Within DFT (LDA), a 2D sheet of vanadium sulfide (VS2) is found to have a net magnetic moment of 0.06 μB/atom.
mercury bromide (HgBr) [I4/mmm] ([100] axis strained by +1.6%, remaining dimensions unchanged) was studied in rev-vdW-DF2, where its energy relative to the unstrained cell equals 0.349 meV/atom and its uniaxial stress, positive in tension equals 0.296 GPa.
Within GFN1-xTB (tight binding), GeSi5C6 [P31m] ((10-10) plane strained biaxially by -0.5%) is found to have a mean electron effective mass of 0.51 m_e.
ordered InTe0.5S0.5 [Fmmm] ([001] axis strained uniaxially by +1.6%) was studied in PBE0, where its calculated band gap equals 0.99 eV.
LaY2 [P-6m2] (+1.2% uniaxial strain along [11-20]) was studied in DFT-PBEsol, where its lattice constant c equals 17.17 Å, its density equals 5.382 g/cm³, its mean distance to the nearest neighbour equals 3.519 Å, its shortest distance from Y to its first shell of neighbours equals 3.468 Å, its longest distance from Y to its first shell of neighbours equals 3.652 Å and its mean transverse strain equals -0.286 %.
Ta2W3CN4 [P-6m2] (-1% biaxial strain in the (11-20) plane) was studied in DFT-r2SCAN, where its calculated band gap equals 0.00 eV.
Ba2AsNbO6 [P4/mmm] was studied in MACE-MPA-0 (machine-learned potential), where its volume equals 14.7 Å³/atom.
Within DFT-PBE, intermetallic NbNi2Ga [P4/mmm] is found to have a calculated band gap of 0.00 eV. In experiments on NbNi2Ga (Fm-3m), the band gap is 0 eV (a metal, no gap).